compound & space group & system & theory & computed E_gap [eV] & measured \\
\hline
LaOI & #129 & - & HSE & 4.78 & band gap 4.82 eV (powder, diffuse reflectance) \\
Hg6Si2O7 & C2/m & -2% biaxial strain in the (010) plane & HSE06@PBE & 2.32 & - \\
ordered AlSe₀.₅S₀.₅ & #187 & (0001) in-plane biaxial strain of +2.25% & GW (G₀W₀@PBE) & 2.08 & - \\
antifluorite Li₆CoO₄ & - & - & HSE & 4.03 & - \\
Ga3AlN4 & P3m1 & +2% biaxial strain in the (0001) plane & GW (G₀W₀@PBE) & 3.33 & Al0.25Ga0.75N (alloy): optical gap 4.2 eV (film, nanostructure, 10 K, approximate absorption edge, waveguide layer in GaN quantum dot heterostructure, photoluminescence excitation) \\
Ti3B2Si & P63/mmc & - & GGA-PBE & 0.00 & - \\
ordered Ta₀.₅Nb₀.₅VO₅ & #6 & at 5 GPa & HSE03 & 2.73 & - \\
CsAuBr₂Cl & #8 & (100)-plane biaxial strain: +2%, cell clamped out of plane & HSE06@PBE & 0.95 & - \\
cubic perovskite BaTiO₃ & - & - & HSEsol & 3.04 & band gap 3.41 eV (thermal gap from high-temperature equilibrium conductivity (above 600 C), conductivity minimum vs PO2) \\
SbTaCl₈ & #65 & - & RPBE & 1.12 & - \\
Pb₃Ti₂SiO₉ & #123 & at 10 GPa & GGA-PBE & 1.09 & - \\
Mo2GeSi3 & Amm2 & - & GGA-PBE & 0.00 & - \\